GaNbO4 (I-4m2) / PBEsol0 / calculated energy gap: 3.88 eV
Ba2BiTaO6 (R-3) / DFT-PBE / calculated energy gap: 2.55 eV [measured: Ba2BiTaO6 (R-3): band gap 3.2 eV (film, 40 nm, optical absorption)]
GeSSe, sheet, on the lattice of SnSSe / DFT-HSE06 / calculated energy gap: 1.15 eV
rock-salt NaBr (Fm-3m), +1% uniaxial strain along [001] / PBE0@PBE / calculated energy gap: 5.94 eV [measured: unstrained NaBr (NaCl structure, Fm-3m): band gap 7.5 eV]
CdS (Cmc2_1) / TASK / calculated energy gap: 2.72 eV [measured: CdS (P63mc): band gap 2.4 eV (295 K)]
rutile HfO2 (P42/mnm) / GW (G0W0@PBE) / calculated energy gap: 5.73 eV [measured: HfO2 (phase not stated): band gap 6.0 eV (gate oxide)]
HfZrTi2O8 (I-4) / GW (G0W0@PBEsol) / calculated energy gap: 4.94 eV
Ba2H3NO6 (P-62m) / DFT-PBEsol / calculated energy gap: 2.56 eV